Calculated properties

Crystal, Space group, System, Method, Remark, Result, observed
orthorhombic Fe4Zr2Ti2Ge7, "Fmm2, No. 42", -, DFT (PBE), -, largest spin moment on one atom 1.410 μB, -
tetragonal BaAg2O2, "I41/amd, No. 141", under biaxial strain of +1% in the (110) plane, PET-OMat-S (machine-learned potential), -, "energy relative to the unstrained cell 1.266 meV/atom; mean in-plane stress, positive in tension 1.028 GPa", -
hexagonal WVS4, "P-6m2, No. 187", -, PBE+D3(BJ), -, magnetic moment 0.12 μB/atom, -
CdI2, -, "sheet, +0.8% biaxial strain in its plane", hybrid DFT (HSE06), -, electron affinity 3.46 eV, -
trigonal BaSnS3, "P3m1, No. 156", -, optB88-vdW, doubtful, density of states within about 0.2 eV of the Fermi level 0.328 states/eV per atom, -
Sc2TaNbO8, P2, -1.5% uniaxial strain along [001], DFT (PBEsol), -, "energy relative to the unstrained cell 1.841 meV/atom; uniaxial stress, positive in tension -3.143 GPa", -
hexagonal BN, "P63/mmc, No. 194", +1% biaxial (0001) strain at constant perpendicular cell length, non-SCC DFTB+LJ (tight binding), -, electron effective mass 0.63 m_e, -
Ti3V3Al2C4, P3m1, -, DFT (r2SCAN), -, density of states within about 0.4 eV of the Fermi level 0.367 states/eV per atom, -
NaLiNb2O6, R3, -0.75% biaxial strain in the (11-20) plane, DFT (PBEsol), -, lattice constant c 13.70 Å; density 4.610 g/cm³; mean distance to the nearest neighbour 1.954 Å; shortest distance from Nb to its first shell of neighbours 1.878 Å; longest distance from Nb to its first shell of neighbours 2.117 Å; strain normal to the (11-20) plane 0.473 %, -
trigonal ordered CuS0.5Te0.5, "P3m1, No. 156", -, DFT (r2SCAN), -, density of states within about 0.2 eV of the Fermi level 0.716 states/eV per atom, -
hexagonal MoAs, "P63/mmc, No. 194", -, revTPSS, -, density of states within about 0.2 eV of the Fermi level 0.465 states/eV per atom, -
HfZrS2Se2, -, "2D slab, both in-plane lattice constants changed by +1%", HSE06@PBE, -, calculated smallest direct gap 1.776 eV, -
La2FeCoO6, P21/c, -, PBE+U, -, largest spin moment on one atom 4.170 μB, -
tetragonal Ba2ZrTiO6, "P4mm, No. 99", under biaxial strain of +1.5% in the (001) plane, rigid-ion Morse (force field), doubtful, volume 14.0 Å³/atom, -
TaWMo2, P2/m, -2% biaxial strain in the (001) plane, EAM (force field), -, volume 15.9 Å³/atom, -
TiLuSc2O6, R32, -, SCAN, -, magnetic moment 0.10 μB/atom, -
rhombohedral VRuO3, "R32, No. 155", -, DFT (PBEsol), -, magnetic moment 0.17 μB/atom, -
TaS2, -, "2D slab, both in-plane lattice constants changed by +2%", DFT (PBE), -, "density of states within about 0.2 eV of the Fermi level 0.799 states/eV per atom; energy relative to the unstrained cell 11.86 meV/atom; mean in-plane stress, positive in tension 2.924 N/m", -
OsGe, P213, +0.8% biaxial strain in the (111) plane, GW (G0W0 from PBE), -, calculated smallest direct gap 0.681 eV, -
trigonal VSn2S3Se3, "P3m1, No. 156", -, PBE+D3(BJ), -, lattice constant a 3.618 Å; lattice constant c 17.46 Å; density 5.213 g/cm³; mean distance to the nearest neighbour 2.572 Å; shortest distance from S to its first shell of neighbours 2.569 Å; longest distance from S to its first shell of neighbours 2.573 Å, -
Sn5S3Se7, Cm, -, r2SCAN+rVV10, doubtful, hole mass (harmonic mean over directions) 0.710 m_e, -
ZnV2O6, C2, "+2.4% biaxial strain in the (001) plane, other dimensions held", DFT (PBE), doubtful: this method may have relaxed the cell to another structure than the given one, calculated band gap 2.42 eV, "unstrained ZnV2O6 (C2/m): band gap = 2.09 eV (powder, diffuse reflectance)"
Zn2SSe, P3m1, -4.5% biaxial strain in the (0001) plane, HSE06@PBE, -, calculated smallest direct gap 2.383 eV, -
orthorhombic RbNi4Sn6, "Fddd, No. 70", -, DFT (PBE), -, volume 20.9 Å³/atom, -
tetragonal Mg3Zr2O7, "I4/mmm, No. 139", -, DFT (PBEsol), -, volume 13.1 Å³/atom, -
orthorhombic Ag3Cu3Sn2, "Pmm2, No. 25", +1.5% biaxial (100) strain at constant perpendicular cell length, DFT (LDA), doubtful, energy relative to the unstrained cell 4.877 meV/atom, -
cubic ordered Ge2.5Si0.5N4, "F-43m, No. 216", -, PBE+D2, -, electron effective mass 0.39 m_e, -
tetragonal Ba6VSiO10, "I-42m, No. 121", -, DFT (PBEsol), -, density of states within about 0.4 eV of the Fermi level 0.175 states/eV per atom; spin polarisation near the Fermi level 87.67 %; largest spin moment on one atom 0.824 μB, -
tetragonal ordered Mg0.4Zn0.6O, "I-4m2, No. 119", -, DFT (PBE), -, electron effective mass 0.24 m_e, -
hexagonal Cu3V2Sb4, "P63/mmc, No. 194", -1.5% uniaxial strain parallel to [1-100], DFT (r2SCAN), -, mean transverse strain 0.405 %, -
trigonal Ga3AsBi2, "P3m1, No. 156", -, DFT (PBEsol), -, volume 28.6 Å³/atom, -
monoclinic Ga2AlP3, "Cm, No. 8", "Cm-ordered, unlike-pair fraction 44%", DFT (PBE), -, volume 21.2 Å³/atom, -